Computed values

RPBE run on Ag2S (Cmcm), -0.5% biaxial strain in the (001) plane finished: cell volume per atom = 22.9 Å^3/atom; vs experiment: unstrained Ag2S (P21/c): volume = 18.95 Å³/atom (diffraction)
r²SCAN+D3(BJ) run on SnF2Br2 (Cmmm, no. 65) finished: theoretical E_gap = 1.86 eV
GGA-PBE run on Hf2Ti3N5 (R-3m), +1% biaxial strain in the (0001) plane finished: cell volume per atom = 10.6 Å^3/atom
DFT-LDA run on Cd5MnSe2Te4 (Cm) finished: magnetic moment per atom = 0.42 Bohr magnetons per atom
GGA-PBE run on TiTaSi4 (F222, no. 22) finished: electronic density of states near the Fermi level (within about 0.2 eV) = 0.264 states/eV per atom
GGA-PBE run on PtNiGeSi (Pm, no. 6), +1.5% [010] uniaxial strain finished: electronic density of states near the Fermi level (within about 0.2 eV) = 0.325 states/eV per atom, E(ε) − E(0) = 0.832 meV per atom, σ (uniaxial, tension positive) = 1.333 GPa
r2SCAN meta-GGA run on Ag2LiScCl6 (Fm-3m, no. 225), pressure: 4.5 GPa finished: theoretical E_gap = 2.17 eV
GFN1-xTB (tight binding) run on Ga2AlP3 (P3m1, no. 156), +2.4% [1-100] uniaxial strain finished: cell volume per atom = 22.4 Å^3/atom
PBE+D3(BJ) run on TaWS2Se2 (P3m1, no. 156), +1.5% [11-20] uniaxial strain finished: cell volume per atom = 19.5 Å^3/atom
PET-OMat-S (machine-learned potential) run on Hg3Sb (Pm-3m, no. 221) finished: formation energy per atom = 0.19 eV atom⁻¹
HSE06@PBE run on baddeleyite-type HfO2, -1.5% biaxial strain parallel to (100) finished: theoretical Eg (direct) = 5.831 eV; vs experiment: unstrained HfO2 (monoclinic, P21/c): smallest direct gap = 5.61 eV (powder, 300 K, diffuse reflectance)
SevenNet-0 (machine-learned potential) run on ZrTiSi4 (Amm2), +2.4% biaxial strain in the (001) plane finished: E(ε) − E(0) = 11.69 meV per atom, mean in-plane stress (negative in compression) = 4.832 GPa